Simulation summary

| compound | symmetry | case | functional | remark | result | expt. |
|---|---|---|---|---|---|---|
| sudburyite (PdSb) | P63/mmc | +4.5% biaxial strain in the (10-10) plane | DFT-PBE | without LO-TO splitting | top zone-centre optical mode 150 cm⁻¹ | - |
| FeMnNi2 | P4/mmm, tetragonal | biaxially strained by -3% in the (001) plane, cell otherwise fixed | DFT-PBEsol | - | net magnetization 0.00 μB per atom | - |
| BaSrHfGeO6 | F-43m | - | DFT-PBE | doubtful: it includes the strain energy of another functional's geometry | heat of formation -2.73 eV atom⁻¹ | - |
| InN | - | - | r2SCAN+D4 | - | average volume per atom 15.5 Å^3/atom | volume 15.39 Å³/atom (diffraction) |
| CdCoS2Sb2 | Pm, monoclinic | biaxially strained by -2% in the (001) plane | PET-OMat-S (machine-learned potential) | - | average volume per atom 20.7 Å^3/atom | - |
| KO2SV | P4mm, tetragonal | keeping the KNbO2S lattice | LAK | - | calculated bandgap 0.53 eV | - |
| Ba2O6PSb | Fm-3m, cubic | - | MACE-MPA-0 (machine-learned potential) | - | lowest zone-centre optic mode frequency (negative when imaginary) -191.4 cm⁻¹ | - |
| CaO6Sn2Sr | Fm-3m, cubic | under 2.5 GPa | DFT-PBEsol | - | calculated direct band gap 1.799 eV | - |
| anatase O2Ti | - | biaxially strained by -1% in the (001) plane | r2SCAN+D3(BJ) | - | static dielectric constant κ 38.2 | unstrained O2Ti (anatase, I41/amd): static permittivity 31 (average over directions) |
| cubic Cl6K2Sn | - | biaxially strained by +2.25% in the (001) plane, cell otherwise fixed | hybrid DFT (HSE06) | - | calculated bandgap 3.82 eV | - |
| Ge2S5Sc2 | P-3m1, trigonal | - | hybrid DFT (HSE06) | - | calculated bandgap 1.38 eV | - |
| FePt3 | C2/m, monoclinic | - | EAM (force field) | - | average volume per atom 13.9 Å^3/atom | FePt3 (Pm-3m): volume 14.42 Å³/atom (diffraction) |
| SrSnO3 | P4/mbm | - | DFT (LDA) | - | harmonic mean of the directional hole effective masses 0.943 m_0 | - |
| Mn2TlV | Fm-3m, cubic | keeping the VMn2Al lattice | MACE-MPA-0 (machine-learned potential) | - | bulk modulus B 320 GPa | - |
| HfZrS2Se2 | Cm | +0.75% uniaxial strain along [001] | PBE+D3(BJ) | - | cell parameter a 13.43 Å; length of lattice vector b 3.669 Å; unit cell dimension c 6.403 Å; calculated density 5.895 g/cc; ⟨dNN⟩ 2.584 Å; minimum first-shell distance around Se 2.672 Å | - |
| N2SiZn | R3m, rhombohedral | - | PBE+D3(BJ) | - | cell parameter a 3.060 Å; unit cell dimension c 15.56 Å; calculated density 4.797 g/cc; ⟨dNN⟩ 1.779 Å; minimum first-shell distance around Si 1.650 Å; maximum first-shell Si–neighbour separation r_max 1.650 Å | - |